Calculations on the KY₁₈Cu₅Si₆S₄₂(02-21) surface (R3) with r2SCAN yield an E_surf of 0.7 J m⁻².
With r2SCAN+U, we obtain for anatase TiO₂ a crystallographic density D_x of 3.86 g/cm³ and an E_hull (compound itself excluded from the hull) of -151 meV atom⁻¹. Experimentally, TiO2 (I41/amd) has a density of 3.84 g/cm³ (anatase, theoretical density).
Calculations on Al₂S₃ (R-3c) with r2SCAN+rVV10 (remark: with most of the surface rearranged) yield an elongation of the Wulff polyhedron of 1, an equilibrium morphology flatness of 1.43, a relative area of the most exposed facet family in the Wulff construction of 33 %, a mean surface energy of the equilibrium morphology of 0.67 J m⁻², a formation energy of a 5 nm nanoparticle of -1.146 eV per atom and an equilibrium morphology sphericity of 0.91.
Calculations on NbW₅ (Cmmm) with r2SCAN yield a shear modulus of elasticity of 138 GPa and an E-modulus of 359 GPa.
With evGW0, we obtain for chalcopyrite MgSiP₂ (I-42d) a theoretical energy band gap of 2.4 eV. As measured, MgSiP2 (I-42d) has a band gap of 2.03 eV (chalcopyrite).
With r2SCAN, we obtain for L12 Mn₃Sb a bulk elastic modulus of 71 GPa.
Calculations on HfFe₄Al₈ (I4/mmm) with r2SCAN yield a net magnetization of 0.5 μB/atom.
Calculations on YZn₃ (Pnma) with r2SCAN yield a shear modulus of elasticity of 44 GPa and an E-modulus of 113 GPa.
Calculations on the ZrNb₂C₂(0001) surface (P-3m1) with r2SCAN yield a ΔE_H* (r2SCAN) of -1.25 eV, an OH adsorption energy using the regularized-restored SCAN (r²SCAN) functional of -2.089 eV and a ΔE(H*) − ΔE(OH*) computed with r2SCAN of 0.84 eV.
With r2SCAN, we obtain for cubic TiO (nonmagnetic calculation) a crystallographic density D_x of 5.50 g/cm³, a cohesive energy of the solid of 6.25 eV per atom and an electronic DOS g(E_F) of 0.604 per eV per atom. Experiment gives TiO (NaCl structure, Fm-3m) a density of 4.93 g/cm³ (about 16% of lattice sites vacant). Experiment gives TiO (cubic, Fm-3m) a cohesive energy of 6.42 eV per atom (atomization enthalpy at 298 K, thermochemical cycle).
Calculations on FeO (C2/c) (double counting: following, kelvin: 600) with PBEsol+DMFT at 600 K, paramagnetic yield a theoretical paramagnetic-phase band gap from dynamical mean-field theory of 2.3 eV, a largest long-lived local moment along one axis in paramagnetic DMFT of 3.85 μB and a largest instantaneous local magnetic moment along one axis from DMFT of 3.87 μB.
Calculations on interstitial H in BeGeSb₂ (I-42d) with r2SCAN+rVV10, against HSE06's band edges yield a deepest defect level measured from the nearest band edge of 0.15 eV, a donor ionization energy ΔE_D from the conduction band edge of 0.15 eV, an E_A − E_V of 0.36 eV and an E_f(H_i⁺, E_F = E_VBM) of 1.70 eV.
With r2SCAN+U, we obtain for Pb2MnTeO6 (Fm-3m) a theoretical minimum vertical gap between the valence and conduction bands of 1.64 eV and a theoretical SOC-corrected band gap of 1.42 eV.
Calculations on Na₂Cu₃Ge₄O₁₂ (P-1) with r2SCAN yield a crystallographic density D_x of 4.65 g/cm³, an E_hull (compound itself excluded from the hull) of 32 meV atom⁻¹ and a cohesive energy of the solid of 4.56 eV per atom.
Calculations on RbSnTe₃ (P-1) with r2SCAN+rVV10 yield a shear modulus of elasticity of 6 GPa and an E-modulus of 16 GPa.
With r2SCAN, we obtain for K₂Ni₁₂As₇ (P-6) a bulk elastic modulus of 123 GPa.
Calculations on Fe₉Co₇ (Pm-3m) (double counting: fixed, kelvin: 600) with r2SCAN+DMFT at 600 K with a fixed double counting yield a magnetic-ion character at the poorer band edge in DMFT, set to 0 if gapless or if a wide band determines the gap of 0.00 %.
Calculations on CeNiPb (Pnma) with r2SCAN yield a formation energy from the elements of -0.5 eV per atom.
Calculations on Zr₇SnO₈Se₈ (R3) with r2SCANh yield a theoretical energy band gap of 1.7 eV.
With vdW-DF-cx, we obtain for Ba₃Bi₂Te₂S₄ (R-3m) a net magnetization of 0.0 μB/atom.
With r2SCAN+rVV10, against HSE06's band edges, we obtain for Na on Ba's site in Ba3ScBi3 (Cmce) an E_A − E_V of 0.12 eV and a deepest defect level measured from the nearest band edge of 0.12 eV.
Calculations on TiTeS (P3m1) with r2SCAN+rVV10 yield a volume per atom of 23 Å³ per atom.
Calculations on ordered Cd₀.₂Zn₀.₈Se (R3m) with HSE06 yield a theoretical energy band gap of 1.9 eV. In experiments on Cd0.2Zn0.8Se (alloy, zincblende, F-43m), the band gap is 2.37 eV (film, 300 K, spectroscopic ellipsometry).
Calculations on a neutral Sb vacancy in CsSbSe2 (P21/c) with r2SCAN+rVV10 yield a change in net magnetic moment per vacancy of 1 μB.